{"compound": "intermetallic NaMg14V", "space_group": "#187", "system": "biaxial ε∥ = -0.8%, (0001) plane", "method": "DFT (PBEsol)", "relative change in the (0001) interplanar spacing [%]": 0.444}
{"compound": "RuS2 (ruthenium disulfide)", "space_group": "#58", "lab value": "RuS2 (Pa-3): formation enthalpy -206 kJ/mol", "method": "MACE-MPA-0 (machine-learned potential)", "ΔHf [eV/atom]": -0.51}
{"compound": "intermetallic MgZn", "space_group": "#187", "system": "biaxial ε∥ = -0.75%, (0001) plane", "method": "DFT-LDA", "relative change in the (0001) interplanar spacing [%]": 0.528}
{"compound": "hafnium zirconium aluminum carbide Hf3Zr3Al6C10", "space_group": "#156", "system": "pressure: 10 GPa", "method": "rSCAN", "theoretical band gap [eV]": 0.00}
{"compound": "hafnium zirconium oxide HfZr3O8", "space_group": "#121", "system": "biaxial ε∥ = +1.5%, (110) plane", "method": "DFT (PBEsol)", "energy difference ΔE with respect to the unstrained lattice [meV atom⁻¹]": 4.218, "average in-plane stress (tensile positive) [GPa]": 3.858}
{"compound": "intermetallic TiCoPtAl", "space_group": "#99", "system": "using the TiRuPtAl cell parameters", "method": "DFT-LDA", "net magnetization [μB per atom]": 0.00}
{"compound": "gallium aluminum phosphide Ga5AlP6", "space_group": "#6", "method": "DFT (PBEsol)", "harmonic mean of the directional hole effective masses [m_e]": 0.227}
{"compound": "rubidium lithium cobalt oxide RbLi7Co2O6", "space_group": "#12", "method": "DFT (r2SCAN)", "net magnetization [μB per atom]": 0.00}
{"compound": "Ga3P2As", "space_group": "#156", "system": "[11-20]–[0001] shear strain: +4.5%", "method": "GW (G0W0 from PBE)", "theoretical minimum direct band gap [eV]": 1.962}
{"compound": "NbMoAs4", "space_group": "Cm", "system": "+2.4% uniaxial strain along [010]", "method": "DFT (PBEsol)", "theoretical band gap [eV]": 0.00}
{"compound": "LiPO2H2", "space_group": "C2/m", "method": "DFT-LDA", "remark": "doubtful: it includes the strain energy of another functional's geometry", "ΔHf [eV/atom]": -1.52}
{"compound": "lead silicide PbSi3", "space_group": "#160", "method": "DFT (PBEsol)", "volume per atom [Å³ per atom]": 24.3}
{"compound": "wurtzite indium nitride", "space_group": "#186", "system": "biaxial ε∥ = +1.5%, (10-10) plane", "method": "DFT (PBEsol)", "energy difference ΔE with respect to the unstrained lattice [meV atom⁻¹]": 4.461, "average in-plane stress (tensile positive) [GPa]": 3.213}
{"compound": "orthorhombic magnesium silicon nitride", "system": "biaxial ε∥ = +3%, (010) plane", "method": "PET-OMat-S (machine-learned potential)", "energy difference ΔE with respect to the unstrained lattice [meV atom⁻¹]": 17.78, "average in-plane stress (tensile positive) [GPa]": 8.699}
{"compound": "hafnium zirconium chromium fluoride HfZr2CrF12", "space_group": "#166", "system": "biaxial ε∥ = +2.4%, (0001) plane", "method": "DFT (PBEsol)", "volume per atom [Å³ per atom]": 18.0}
{"compound": "ScBiO2Te", "space_group": "#107", "method": "PET-OMAD-S (machine-learned potential)", "volume per atom [Å³ per atom]": 17.7}
{"compound": "KEuHfNbO6", "space_group": "#216", "method": "PBE+U", "largest single-site spin moment (m_max) [μB]": 6.729}
{"compound": "Si3CGe2", "space_group": "P3m1", "method": "LAK", "volume per atom [Å³ per atom]": 18.1}
{"compound": "Zr2CN", "space_group": "#166", "system": "biaxial ε∥ = +1%, (0001) plane", "method": "PET-OMat-S (machine-learned potential)", "energy difference ΔE with respect to the unstrained lattice [meV atom⁻¹]": 3.562, "average in-plane stress (tensile positive) [GPa]": 4.483}
{"compound": "K3NbO8", "space_group": "I-42m", "system": "+1.2% biaxial strain in the (100) plane", "method": "revTPSS", "theoretical band gap [eV]": 3.01}
{"compound": "Ba2SrTi3O9", "space_group": "Pm", "method": "MACE-MPA-0+D3(BJ) (machine-learned potential)", "remark": "without LO-TO splitting", "highest Γ-point phonon frequency [1/cm]": 804}
{"compound": "cubic NaTaO3", "space_group": "Pm-3m", "system": "-1.5% uniaxial strain along [001]", "method": "DFT (PBE)", "remark": "without LO-TO splitting", "highest Γ-point phonon frequency [1/cm]": 618}
{"compound": "B20 RuGe", "space_group": "P213", "method": "DFT (PBE)", "volume per atom [Å³ per atom]": 14.6}
{"compound": "Bi2O3 (bismuth oxide)", "space_group": "#227", "lab value": "Bi2O3 (P-421c): volume 16.91 Å³/atom (diffraction)", "method": "PET-OMAD-S+D3(BJ) (machine-learned potential)", "volume per atom [Å³ per atom]": 16.5}